DFT results

compound  space group  system  experimental value  functional  remark  highest Γ-point phonon frequency [1/cm]
RbRhTe$_2$  P$\bar{3}$m1  -  -  PET-MAD-S 1.6 (machine-learned potential)  without LO-TO splitting  195
GaCl$_2$Br  C2/m  pressurized to 6 GPa  -  HSE06+D3  without LO-TO splitting  459
KHBrI  Pm  -  -  PBEsol  without LO-TO splitting  1460
BaCrNiAs$_2$  I$\bar{4}$m2  pressurized to 8 GPa  -  PBEsol  without LO-TO splitting  337
Sr$_4$SeTe$_3$  Cmmm  fixed Ba$_4$SeTe$_3$ cell  -  HSE06  without LO-TO splitting  134
AlBN$_2$  Pm  -  -  r2SCAN+rVV10  without LO-TO splitting  1420
HgHfF$_6$  Fm$\bar{3}$m  -  -  PET-MAD-S 1.6 (machine-learned potential)  without LO-TO splitting  654
Ta$_4$W  R$\bar{3}$m  under uniaxial strain of -1.5% in the [11$\bar{2}$0] direction  -  MACE-MPA-0 (machine-learned potential)  without LO-TO splitting  157
Sm$_2$Rh$_6$BC  Fm$\bar{3}$m  -  -  MACE-MPA-0 (machine-learned potential)  without LO-TO splitting  501
Pb$_2$InNbO$_6$ (lead indium niobate)  Fm$\bar{3}$m  -  -  r2SCAN  without LO-TO splitting  840
zinc-blende boron arsenide  -  under uniaxial strain of +3% in the [001] direction  unstrained BAs (zinc blende, F-43m): highest zone-centre phonon = 698 cm⁻¹ (single crystal, 294 K, Raman spectroscopy)  HSE06  without LO-TO splitting  704
CsAgCdO$_2$  C2/m  -  -  PBEsol  without LO-TO splitting  514
InGa$_2$B$_2$As$_5$  R3m  pressurized to 6 GPa  -  PBEsol  without LO-TO splitting  643
NbCo$_3$Al$_2$  P4/mmm  pressurized to 20 GPa  -  HSEsol  without LO-TO splitting  458
SrCo$_2$Ge$_2$  I4/mmm  -  -  HSEsol  without LO-TO splitting  318
Rh$_4$As$_4$Te$_3$S  Cm  -  -  PBEsol  without LO-TO splitting  305